Computed values

crystal, symmetry, system, observed, functional, remark, result
Li4CuBr5, "R3m, #160", -, -, PBEsol, -, volume 23.8 A^3/atom
EuHg, R-3m, -, EuHg (Pm-3m): volume = 29.21 Å³/atom (diffraction), PBEsol, -, volume 31.3 A^3/atom
AgCu, R-3m, -1.5% uniaxial strain along [0001], -, r2SCAN, -, volume 14.5 A^3/atom
ordered Ga0.5Al0.5P0.25As0.75, "P3m1, #156", -1% strain applied along the [0001] axis, -, r2SCAN, -, volume 22.1 A^3/atom
CoAlCl6, "C2/m, #12", -, -, rev-vdW-DF2, -, E − E(C2 ordering) -0.314 meV atom⁻¹
L12 TiPd3, Pm-3m, -, -, HSE06, without LO-TO splitting, ω_max(Γ) 218 cm-1
epsilon-TeI4, -, "(001) biaxial strain, ε = -2.4%", -, r²SCAN+D3(BJ), -, electron band mass 1.00 m₀
2H-TaS2, -, -, -, SevenNet-l3i5 (machine-learned potential), doubtful: it includes the strain energy of another functional's geometry, energy difference ΔE with respect to the R-3m phase -21.22 meV atom⁻¹
SnCdO2, "P2_1/m, #11", -, -, PBEsol, -, electron band mass 0.41 m₀
C5FeS5, "C2/c, #15", external pressure of 2 GPa, -, rev-vdW-DF2, -, hole effective mass (harmonic mean over directions) 1.656 m₀
CrPd9Ag2, "P4/mmm, #123", ferromagnetic, -, PBEsol, -, ΔEf -0.03 eV per atom
Sc3Zn4Si4, "Immm, #71", "-3.6% [010] uniaxial strain, lateral dimensions fixed", -, r2SCAN, -, mean density of states in a window of roughly ±0.4 eV centred on EF 0.395 states/eV per atom; energy relative to the unstrained structure 12.54 meV atom⁻¹; uniaxial normal stress (compression negative) -6.966 GPa
Ti2ZrRuN4, "P-6m2, #187", -, -, HSE12, -, computed E_gap 0.00 eV
WMoRuCo5, "C2, #5", -1.6% strain applied along the [010] axis, -, HSE06, -, volume 11.4 A^3/atom
Pt7Ni2, P-31m, spins alternating (11-20) planes, -, PBEsol, -, volume 14.2 A^3/atom
PtIr2NiGe4, "Pm, #6", -, -, PET-OMat-S (machine-learned potential), -, B0 148 GPa